We ran RPBE on calcium copper oxide (Ca2Cu3O5) (Immm, No. 71) (remark: doubtful) and found that its near-Fermi-level density of states (DOS, window half-width ≈ 0.4 eV) is 0.464 states/eV per atom.
We ran LDA on the (11-20) surface of CdGa4As4S (R3m) (4.0 Å film) (remark: doubtful: it includes the strain energy of another functional's geometry) and found that its surface formation energy is 0.60 J/m^2.
When a sulfur substitutional on selenium in kieserite-type MgH2SeO5 (1 in every 4 substituted) is calculated with HSE06@PBE, the computed widest gap in the density of states around EF is 5.552 eV and the computed E_gap (HOMO-LUMO) is 5.552 eV.
When tetragonal strontium titanium oxide is calculated with rigid-ion Morse (force field) (remark: doubtful), the volume is 12.1 A^3/atom. In experiments on SrTiO3 (I4/mcm), the volume is 11.84 Å³/atom (diffraction).
When neutral interstitial copper in calcium cyanamide (R-3m, No. 166) (supercell size: 52 atoms) is calculated with PBE0, the computed widest gap in the density of states around EF is 2.585 eV, the computed E_gap (HOMO-LUMO) is 1.685 eV, the net magnetic moment of the simulation cell (spin only) is 1 μ_B and the maximum site-projected spin moment is 0.038 μ_B.
We ran RPBE on a neutral As interstitial in zinc-blende GaAs (F-43m) (32-atom cell) and found that its maximum site-projected spin moment is 0.233 μ_B.
When the (100) face of nickel palladium silicide (NiPdSi2) (Pmn21, No. 31) (6.8 Å thick layer) is calculated with AM05, the near-Fermi-level density of states (DOS, window half-width ≈ 0.2 eV) is 0.380 states/eV per atom.
We ran PBEsol+D3 on the (11-20) surface of InGaSb2 (P3m1) (6.8 Å film) and found that its valence band maximum below the vacuum level is 4.83 eV.
When tungsten titanium oxide (WTiO4) (Pmma, No. 51) is calculated with PET-MAD-S 1.6 (machine-learned potential), the volume is 11.3 A^3/atom.
We ran LDA on a neutral chlorine-on-nitrogen antisite in rhenium nitride tetrachloride (I4, No. 79) (supercell size: 24 atoms) (remark: doubtful: the moment doesn't fit the electron count, so bands are partly filled on this k-mesh) and found that its net magnetic moment of the simulation cell (spin only) is 1.273 μ_B and its maximum site-projected spin moment is 0.303 μ_B.
When scandium gallium aluminum oxide (ScGa2AlO6) (R3, No. 146) is calculated with GGA-PBE, the electron effective mass m* is 0.36 m_e.
When the (10-11) face of calcium zinc arsenide (CaZn2As2) (P-3m1, No. 164) (12.9 Å thick layer) is calculated with revPBE, the conduction band minimum below the vacuum level is 3.71 eV.
When In4GaPAs4 (I-4m2, No. 119) is calculated with MACE-MPA-0 (machine-learned potential) (remark: without LO-TO splitting), the highest phonon wavenumber at q = 0 (without LO–TO splitting) is 305 cm-1.
When a lead substitutional on aluminum in indium gallium aluminum oxide (InGa2AlO6) (R3, No. 146) (1 in every 4 substituted) is calculated with PBEsol+D3(BJ) (remark: doubtful: it includes the strain energy of another functional's geometry), the substitution energy is 6.70 eV.
When the (110) face of fluorite-type nickel disilicide (5.8 Å thick layer) is calculated with LDA, the E_vac − EF is 5.13 eV. As measured, NiSi2 (Fm-3m) has a work function of 5.03 eV.
We ran PW91 on a (10-10) slab of copper nickel telluride (CuNiTe2) (~7 Å thick) and found that its E_vac − EF is 4.75 eV.
We ran LDA on δ-Ni2Al3 and found that its near-Fermi-level density of states (DOS, window half-width ≈ 0.2 eV) is 0.271 states/eV per atom.
When the (100) face of hafnium nickel silicide (HfNi2Si2) (I4/mmm, No. 139) (7.5 Å thick layer) is calculated with GGA-PBE, the near-Fermi-level density of states (DOS, window half-width ≈ 0.2 eV) is 0.846 states/eV per atom.
When a nanosheet of magnesium indium selenide (R-3m, No. 166) (thickness of 2 layers) is calculated with PBEsol+D3, the electron effective mass m* is 0.11 m_e.
When intermetallic ZrGa3 (I4/mmm, No. 139) is calculated with GGA-PBE, the volume is 17.6 A^3/atom. Experimentally, it has a volume of 17.21 Å³/atom (diffraction).
When InGaAlAs3 (Imm2) is calculated with GGA-PBE, the ΔHf is -0.34 eV per atom.
When a neutral tellurium-on-selenium antisite in TeSe2 (P43212, No. 96) (Se-rich environment, 24 atoms per supercell) is calculated with GGA-PBEsol (remark: doubtful: it includes the strain energy of another functional's geometry), the E_form is -0.39 eV.
When Sc6In2CN (Fm-3m, No. 225) is calculated with LDA (remark: doubtful: it includes the strain energy of another functional's geometry), the ΔH_mix relative to Sc3InN (Pm-3m) and Sc3InC (Pm-3m) is -8.675 meV per atom.
When a germanium substitutional on carbon in 2H-silicon carbide (1 in every 18 substituted) is calculated with r²SCAN, the substitution energy is 4.60 eV.
When a neutral lithium-on-strontium antisite in LiSr3SbO6 (R-3c, No. 167) (supercell size: 44 atoms) is calculated with optB88-vdW, the net magnetic moment of the simulation cell (spin only) is 1 μ_B and the maximum site-projected spin moment is 0.068 μ_B.
We ran GGA-PBEsol on PbSn2SSe2 (P-3m1, No. 164) and found that its lattice parameter a is 4.188 Å and its c-axis lattice parameter is 10.27 Å.
When Al5Ga3P7Sb (Cm, No. 8) is calculated with rSCAN (remark: doubtful: it includes the strain energy of another functional's geometry), the ΔH_mix relative to Ga8P7Sb (Cm) and Al8P7Sb (Cm) is 5.464 meV per atom.
We ran HSE06 on a nanosheet of antimony tribromide (C2/m, No. 12) (thickness of 4 layers) and found that its valence band maximum below the vacuum level is 7.06 eV.
We ran revPBE on the (001) face of HfGa2-type TiAl2 (6.0 Å thick layer) (remark: doubtful: it includes the strain energy of another functional's geometry) and found that its surface formation energy is 1.45 J/m^2.
We ran HSEsol on a sheet of O1-NiO2 (P-3m1) (2 layers) and found that its valence band maximum below the vacuum level is 9.60 eV.
When V substituting for Hf (next to 1 C and 2 N) in Hf4CN (Cmmm) (25% V) is calculated with BLYP, the near-Fermi-level density of states (DOS, window half-width ≈ 0.4 eV) is 0.580 states/eV per atom.
We ran GGA-PBEsol on an aluminum substitutional on boron in lanthanum hexaboride (Pm-3m, No. 221) (4.17% Al substitution) (remark: doubtful) and found that its near-Fermi-level density of states (DOS, window half-width ≈ 0.4 eV) is 0.139 states/eV per atom.